{"compound": "Na2H2SSe", "space_group": "Pm", "method": "optB88-vdW", "volume [Å³/atom]": 18}
{"compound": "tetragonal ZnAgIn2Ba", "space_group": "I4mm", "method": "DFT (LDA)", "volume [Å³/atom]": 24}
{"compound": "tetragonal CuIr2Ta", "space_group": "I4/mmm", "system": "-0.8% biaxial strain in the (001) plane", "method": "DFT-PBEsol", "volume [Å³/atom]": 14}
{"compound": "tetragonal VCdAg2Te4", "space_group": "I-42m", "system": "-1.5% uniaxial strain along [001]", "method": "DFT-PBEsol", "volume [Å³/atom]": 30}
{"compound": "Sr2AlO4", "space_group": "I4/mmm", "method": "LAK", "volume [Å³/atom]": 13}
{"compound": "trigonal WTe2O8", "space_group": "P-3m1", "method": "r2SCAN+rVV10", "remark": "doubtful", "volume [Å³/atom]": 13}
{"compound": "Pt4AlGa3Ge4", "space_group": "P-43m", "system": "-2% uniaxial strain along [001]", "method": "DFT-HSE06", "volume [Å³/atom]": 18}
{"compound": "orthorhombic GeS2", "space_group": "Pna21", "method": "DFT-PBEsol", "volume [Å³/atom]": 23, "measured": "GeS2 (I-42d): volume 22.88 Å³/atom (diffraction)"}
{"compound": "cubic Zr3GeO8", "space_group": "P-43m", "method": "MACE-MPA-0 (machine-learned potential)", "volume [Å³/atom]": 11, "measured": "Zr3GeO8 (I-42m): volume 10.91 Å³/atom (diffraction)"}
{"compound": "InGa3N4", "space_group": "Amm2", "system": "+1% biaxial strain in the (001) plane", "method": "PET-OMAD-S (machine-learned potential)", "volume [Å³/atom]": 12}
{"compound": "In2Al5Sb4As3", "space_group": "R3m", "system": "at 3 GPa", "method": "r2SCAN+D4", "volume [Å³/atom]": 27}
{"compound": "tetragonal AlTlCu2Se4", "space_group": "I-4", "method": "DFT-PBEsol", "volume [Å³/atom]": 23}